Calculated properties

| Compound | Symmetry | Case | Theory | Remark | Result | experiment |
|---|---|---|---|---|---|---|
| W₃BaO₁₀ | P2₁/c, #14 | - | r²SCANh | - | static dielectric constant 16.7 | - |
| WC-type VN | P6̄m2, #187 | - | r²SCAN, at 300 K with vibrations | - | volume at 300 K with vibrations by r2SCAN 8.56 Å³ per atom | VN (Fm-3m): volume = 8.82 Å³/atom (293 K, diffraction) |
| Mg2ZnTe3 | Cmc21 | - | r²SCAN+rVV10 | - | density 4.35 g/cm³; cohesive energy 2.99 eV/atom | - |
| SnBeP₂ | I4̄2d, #122 | - | HSE06 | - | volume 19.7 Å³ per atom | - |
| Er₅Cs₃P₆S₂₄ | Cc, #9 | - | HSEsol | 4f moments left out | magnetic moment 0.00 μB per atom | - |
| Tl₄K₃Te₄ | Immm, #71 | - | r2SCAN | - | volume 37.9 Å³ per atom | - |
| orthorhombic Ca₂Ge | - | start: r²SCAN | G0W0@r²SCAN | - | least direct gap by G0W0 from r2SCAN 0.92 eV; excess of the least direct gap over the band gap by G0W0 from r2SCAN 0.00 eV | - |
| AlCd₂AgSe₄ | I4̄2m, #121 | - | a model fitted to full electron-phonon transport (PBEsol, on bands fitted to HSE06's, with spin-orbit coupling) | - | peak power factor with holes 7 μW/(cm K²) | - |
| Tc₂Co₂CaO₈ | Imm2, #44 | - | r²SCAN+U | - | volume 12.5 Å³ per atom | - |
| Zr₂NaAsTe₂ | P3̄m1, #164 | - | r2SCAN | - | shear modulus 33 GPa; Young's modulus 82 GPa | - |
| α-WB(001) slab | I4₁/amd, #141 | - | PBEsol | - | work function 4.71 eV | - |
| Zn₄Fe₅ | I4/mmm, #139 | - | r²SCAN, from the optical spectrum | - | plasma energy of the free electrons 5.66 eV | - |
| MnFeCo6 | Amm2 | (001) surface | r2SCAN | - | surface energy 2.41 J/m² | - |
| BeCdTe₂ | Pna2₁, #33 | - | r²SCAN+rVV10 | - | lattice thermal conductivity along a at 300 K by the Boltzmann equation in r2SCAN 5.30 W/(m K); lattice thermal conductivity along b at 300 K by the Boltzmann equation in r2SCAN 6.11 W/(m K); lattice thermal conductivity along c at 300 K by the Boltzmann equation in r2SCAN 5.98 W/(m K); free path beyond which half of the heat is carried at 300 K by the Boltzmann equation in r2SCAN 252.5 nm; mean lattice thermal conductivity with one isotope of each element at 300 K by the Boltzmann equation in r2SCAN 5.93 W/(m K); share of the heat-carrying phonons' scattering that is by four-phonon collisions at 300 K by the Boltzmann equation in r2SCAN 11.4 % | - |
| IrCa₂O₄ | P6̄2m, #189 | - | r2SCAN | - | mean absorption of a small sphere in water from 400 to 700 nm 3.3 μm² per μm³ | - |
| RhNbO4 | I41md | - | HSE06 | - | volume 11.1 Å³ per atom | - |
| Hf₂Lu₂O₇ | C2/m, #12 | - | r2SCAN | - | density 7.92 g/cm³; energy above competing phases 129 meV/atom; cohesive energy 7.47 eV/atom | Hf2Lu2O7 (defect-fluorite, Fm-3m): density = 9.95 g/cm³ |
| CaFeTeO6 | P312 | - | r²SCAN+U | - | volume 12.7 Å³ per atom | - |
| InRbO₂ | R3̄m, #166 | - | r2SCAN | - | shear modulus 51 GPa; Young's modulus 131 GPa | - |
| SnTi₂N | P6₃/mmc, #194 | - | r²SCAN+DMFT at 600 K with no U on the anions, paramagnetic, from the conductivity under 0.5 eV | - | plasma energy of the conductivity under 0.5 eV by DMFT 5.27 eV | - |
| Mg4MnB10 | P6/mmm | - | r2SCAN | - | volume 9.2 Å³ per atom | - |
| VTaC(001) slab | P2/m, #10 | - | r²SCAN+rVV10 | - | work function 4.91 eV | - |
| NiTlCsF₆ | Imma, #74 | - | r²SCAN+U | - | volume 17.6 Å³ per atom | - |
| Cu2GeTe2S | Cmc21 | - | r2SCAN | - | magnetic moment 0.00 μB per atom | - |